First-principles data

formula, space group, case, method, remark, result, measured
bcc vanadium, -, at p = 3 GPa, PBEsol, -, elastic constant C44 22.59 GPa; Poisson's ratio (Hill average) 0.416; longitudinal speed of sound in a polycrystal 6.258 km/s; transverse speed of sound in a polycrystal 2.379 km/s; elastic Debye temperature 343.7 K, "V (Im-3m) at ambient pressure: C44 42.5 GPa (single crystal, 293 K, ultrasonic), transverse speed of sound 2774 m/s (293 K), Debye temperature 399 K (compiled low-temperature limit); V (bcc, Im-3m) at ambient pressure: Poisson's ratio 0.35 (commercial purity), longitudinal speed of sound 6000 m/s"
beryllium hydride (BeH2), "P4_2/mnm, #136", -, PBEsol, -, lowest optical phonon at the zone centre (negative if imaginary) 248.4 cm⁻¹, -
GaBP2, "P-4m2, #115", -, WC, doubtful: it includes the strain energy of another functional's geometry, energy of mixing from BP and GaP in the F-43m structure 219.6 meV/atom, -
SrCaO2, "P4/mmm, #123", -, PET-OMAD-S (machine-learned potential), -, bulk modulus 98 GPa, -
hexagonal tungsten carbide, -, -, PBEsol, -, phonon-limited resistivity at 300 K 11.2 μΩ cm, resistivity 19.2 μΩ cm (printed as conductivity)
rock-salt sodium fluoride, "Fm-3m, #225", at p = 1.5 GPa, GW (G₀W₀@PBE), -, calculated smallest direct gap 10.89 eV, NaF (Fm-3m) at ambient pressure: band gap 11.5 eV (approximate value)
aluminum (Al), -, at p = 12 GPa, LDA, -, volume 14.1 Å³/atom, Al (Fm-3m) at ambient pressure: volume 16.60 Å³/atom (diffraction)
GeSi3, P3m1, -, GW (G₀W₀@PBE), -, calculated smallest direct gap 1.289 eV, -